{"compound": "monoclinic AgSbP2Se6", "space_group": "#4", "method": "G₀W₀@r2SCAN (with r2SCAN's spin-orbit coupling added)", "calculated min. direct gap (G0W0, incl. SOC) [eV]": 1.82, "calculated G₀W₀+SOC gap difference Eg(direct) − Eg(fundamental) [eV]": 0.02}
{"compound": "monoclinic RbBiO2", "space_group": "#15", "method": "HSE06, of the electrons alone, at long wavelengths", "refractive index anisotropy (Δn)": 0.291, "refraction index": 1.850}
{"compound": "monoclinic SrRh2O4", "space_group": "#10", "system": "temperature: 300", "method": "Boltzmann equation in PET-MAD (on a structure that the potential relaxed and DFT didn't)", "phonon mean free path at which the normalized cumulative κL reaches 0.5 (BTE with an MLFF, T = 300 K) [nm]": 22.0}
{"compound": "2H-PbI2", "space_group": "P-3m1", "system": "carriers: electrons", "method": "PBEsol, with HSE06's band energies", "best-axis electron mobility from a full-matrix-element calculation [cm²/Vs]": 61, "electron mobility perpendicular to the c axis [cm²/Vs]": 61, "mobility of electrons along the unique axis c of a uniaxial crystal [cm²/Vs]": 27, "n-type weighted mobility μn(md*/m0)^(3/2) [cm²/Vs]": 14, "electron momentum scattering time [fs]": 10, "thermopower magnitude at an electron density of 10¹⁸ cm⁻³ from the same model [uV/K]": 390}
{"compound": "orthorhombic K2TiO3 (potassium metatitanate)", "space_group": "#33", "method": "r2SCAN+rVV10", "largest squared coupling factor of the longitudinal thickness mode [%]": 2.7, "maximum longitudinal piezoelectric strain coefficient [pC/N]": 9.5, "maximum longitudinal piezoelectric constant e33 [C/m2]": 0.30, "highest e31,f of a substrate-clamped film [C/m2]": 0.34, "maximum piezoelectric voltage constant g33 [mV m/N]": 139.4, "highest thin-film figure of merit for energy harvesting (e31,f²/ε) [GPa]": 1.7}
{"compound": "triclinic PtSc6Br10", "space_group": "#2", "method": "r2SCAN+rVV10 with independent particles and HSE06's gap", "ion-clamped dielectric constant within the independent-particle approximation (IPA)": 6.99, "spread in the absorption edge across light polarizations [eV]": 0.02, "photovoltaic efficiency limit for an absorber thickness of 30 nm [%]": 18.5, "α(589 nm) [per μm]": 21.12}
{"compound": "tetragonal CsPt4Ge4", "space_group": "#87", "method": "DFT (r2SCAN)", "total magnetic moment per atom [Bohr magnetons per atom]": 0.00}
{"compound": "monoclinic PdZr2SeS3", "space_group": "#6", "method": "DFT (r2SCAN)", "calculated band gap [eV]": 0.28}
{"compound": "orthorhombic IrPd3Pt4P", "space_group": "#63", "system": "wavelength: 633, thickness: 10", "method": "DFT-PBEsol", "mean absorption cross section per unit volume of a small sphere in water at wavelengths from 400 to 700 nm [μm² per μm³]": 13.0, "mean absorption cross section per unit volume of a small sphere in water at wavelengths from 700 to 1350 nm [μm² per μm³]": 2.8, "⟨ε2^inter⟩ (λ = 800–2500 nm)": 83.2}
{"compound": "cubic Ni2P (dinickel phosphide)", "space_group": "#225", "method": "DFT-PBEsol", "total magnetic moment per atom [Bohr magnetons per atom]": 0.00}
{"compound": "rhombohedral In2Zr(BO3)2", "space_group": "#148", "method": "a calculation of effective masses (r2SCAN on HSE06's structure, without spin-orbit coupling)", "average effective mass of holes with the r²SCAN functional [m_e]": 3.60, "conduction-band density of states effective mass [m_e]": 3.19, "m*e along the lightest axis [m_e]": 0.58, "maximum directional electron effective mass [m_e]": 7.82, "splitting between the lowest and next conduction bands at the conduction band minimum [eV]": 1.01, "m*_DOS,h [m_e]": 4.75}
{"compound": "monoclinic GdHS2", "space_group": "#11", "method": "DFT (r2SCAN)", "atomic volume [Å^3/atom]": 19.7}
{"compound": "CsSbSe4", "space_group": "C2/c", "method": "r2SCAN+rVV10", "formation energy from the elements [eV/atom]": -0.49}
{"compound": "Sc2Mo2AlC2N", "space_group": "P63/mmc", "method": "DFT-PBEsol", "total magnetic moment per atom [Bohr magnetons per atom]": 0.00}
{"compound": "Pb4OSe3", "space_group": "Pmmn", "method": "DFT (r2SCAN)", "total magnetic moment per atom [Bohr magnetons per atom]": 0.00}
{"compound": "monoclinic ordered Sn0.5Ge0.5F2", "space_group": "#4", "method": "r2SCAN+rVV10", "formation energy from the elements [eV/atom]": -2.32}
{"compound": "rhombohedral AlGeSe", "space_group": "#166", "method": "optB86b-vdW", "atomic volume [Å^3/atom]": 24.5}
{"compound": "rhombohedral LiTi2(PO4)3 (lithium titanium phosphate)", "space_group": "#167", "method": "r2SCAN+rVV10", "crystallographic density Dx [g/cm³]": 2.97, "E_compound − E_competing phases [meV per atom]": -11, "E_coh [eV/atom]": 5.93}
{"compound": "K2HfF6", "space_group": "P-3m1", "method": "DFT (r2SCAN)", "crystallographic density Dx [g/cm³]": 4.38, "E_compound − E_competing phases [meV per atom]": 25, "E_coh [eV/atom]": 5.17, "measured": "K2HfF6 (C2/c): density = 4.76 g/cm³"}
{"compound": "BiI3", "space_group": "Cmcm", "method": "r2SCAN+D4", "atomic volume [Å^3/atom]": 41.5, "measured": "BiI3 (R-3): volume = 42.23 Å³/atom (diffraction)"}
{"compound": "orthorhombic RbIO2F2 (rubidium difluoroiodate)", "space_group": "#29", "method": "r2SCAN+rVV10", "remark": "without LO-TO splitting", "maximum zone-center phonon frequency (no LO-TO splitting) [1/cm]": 849}
{"compound": "rhombohedral GaRhO3", "space_group": "#160", "method": "DFT (r2SCAN)", "calculated band gap [eV]": 1.91}
{"compound": "rhombohedral NaCrSe2", "space_group": "#166", "method": "DFT (r2SCAN)", "largest principal effective mass of holes [m_e]": 7.16, "separation ΔE between the top valence band and the next lower band at the hole band edge [eV]": 0.00, "smallest splitting between the lowest and next conduction bands near the conduction band minimum [eV]": 0.83, "smallest energy separation to the next band among states near the valence band maximum [eV]": 0.00}
{"compound": "CsScW2O8", "space_group": "P-3m1", "method": "r2SCAN+rVV10", "atomic volume [Å^3/atom]": 19.4}
{"compound": "Ti2IrCuSn2", "space_group": "I-42d", "method": "DFT (r2SCAN)", "atomic volume [Å^3/atom]": 18.8}
{"compound": "tetragonal Tl2HgI4", "space_group": "#121", "method": "r2SCAN+rVV10", "total magnetic moment per atom [Bohr magnetons per atom]": 0.00}
{"compound": "PbW2O2Cl6", "space_group": "Immm", "method": "r2SCAN+rVV10", "minimum principal-axis plasma energy ħω_p,min [eV]": 0.15, "solar absorptance of a flat surface [%]": 67, "plasmonic quality factor −ε1/ε2 at 633 nm": 0.00, "reflectance (633 nm) [%]": 23}
{"compound": "orthorhombic Ca3PbSn2", "space_group": "#63", "method": "r2SCAN, from the optical spectrum", "Drude plasma frequency [eV]": 2.99}
{"compound": "cubic BaSrMgTeO6", "space_group": "#216", "method": "DFT (r2SCAN)", "atomic volume [Å^3/atom]": 13.0}
{"compound": "cubic PtInGa", "space_group": "#216", "method": "r2SCAN+rVV10, from the optical spectrum", "Drude plasma frequency [eV]": 8.14}
{"compound": "rhombohedral CaTiO3 (calcium titanate)", "space_group": "#148", "method": "hybrid DFT (HSE06)", "static dielectric constant": 18.0, "measured": "CaTiO3 (Pnma): static permittivity = 175"}
{"compound": "tetragonal Lu5Ni2Sb", "space_group": "#140", "method": "r2SCAN+rVV10", "formation energy from the elements [eV/atom]": -0.57}